First-principles data

* Ag₂KPS₄ in #121, +3% biaxial strain parallel to (100): PET-MAD-S 1.6 (machine-learned potential) volume 23.3 Å³/atom; vs measured: unstrained Ag2KPS4 (I-42m): volume 22.56 Å³/atom (diffraction)
* LiNbO₃ (lithium niobium oxide) in #12: LDA volume 11.4 Å³/atom; vs measured: LiNbO3 (R3c): volume 10.62 Å³/atom (293 K, diffraction)
* InGa₃S₄ (indium gallium sulfide) in #156: PET-MAD-S 1.6+D3(BJ) (machine-learned potential) volume 22.6 Å³/atom
* CCr₂NTi₄ in #164: PBEsol volume 12.3 Å³/atom